Computed values

Rh5Ta4, (100) film, about 8 Å thick ({110} on the underlying cubic axes), with Ru for the outermost Rh by MS-PBEl → work function 3.75 eV
CuHfSc (space group No. 107), (110) slab, 4.4 Å film by r²SCAN → work function 3.46 eV
Zn2Au3Ti (space group No. 123), (110) slab, 8.6 Å film by WC → work function 4.48 eV
β-MoB (space group Cmcm), (100) surface, 4.7 Å film by AM05 → work function 4.00 eV
Heusler InCu2Mn, (110) slab, 8.6 Å film by HSE06 → work function 4.31 eV
Ni3Ru4 (space group No. 12), (001) slab, 15.2 Å film by HSE06 → work function 4.77 eV
Al3CuNi2Y3, (10-10) film, about 12 Å thick (on the ordered crystal's own axes) by HSE12 → work function 2.93 eV
FeCo5Zn2 (space group I4/mmm), (100) surface, 3.9 Å film by r²SCAN → work function 4.51 eV
In2Ti2N (space group No. 166), (10-11) slab, 5.4 Å film by HISS → work function 3.56 eV
Ag2AsS3 (space group No. 44), (010) slab, 22.8 Å film by HSE06 → work function 5.78 eV
CaYIr2Ga (space group Imm2), (010) surface, 8.6 Å film by BEEF-vdW → work function 3.67 eV
LaRu2B2 (space group Fddd), (010) surface, 9.1 Å film by r2SCAN+SOC → work function 3.92 eV
PtScMg (space group No. 189), (10-10) slab, 12.3 Å film by HSE06 → work function 3.34 eV
Cu2AgCo3 (space group No. 156), (11-20) slab, 6.4 Å film by r²SCAN → work function 4.33 eV
Ga2PdBa2, (001) film, about 11 Å thick (on the ordered crystal's own axes) by HSE06 → work function 2.43 eV
NbS2 (space group P-6m2), sheet, 2 layers by v2-sregTM → work function 6.23 eV
Pd2CaSb (space group No. 62), (110) slab, 7.8 Å film by r2SCAN+SOC → work function 4.16 eV
In3Zr (space group No. 139), (100) slab, 6.3 Å film by LDA → work function 4.36 eV
Zr3Fe2Si4, (010) film, about 8 Å thick (on the ordered crystal's own axes) by HISS (remark: doubtful) → work function 4.29 eV
In2Sb2Se3Te3 (space group No. 1), sheet, 1 layer by LDA (remark: doubtful) → work function 5.35 eV
TaCs2F2Br4 (space group No. 12), (110) slab, 12.2 Å film by HSE06 → work function 3.61 eV
Sn2ZnSr (space group No. 11), (010) slab, 9.0 Å film by BEEF-vdW → work function 3.95 eV
TaSe2 (space group P-6m2), sheet, 3 layers by GAM (remark: doubtful: the cells may differ in a second way, such as a distortion that only some of them made, so their differences needn't come from the stated change) → work function 5.28 eV [expt.: TaSe2 (P63/mmc): work function 5.5 eV (film, 4 layers, in-situ ultraviolet photoemission)]
InPd2Dy (space group No. 225), (110) slab, 4.7 Å film by GAM → work function 3.22 eV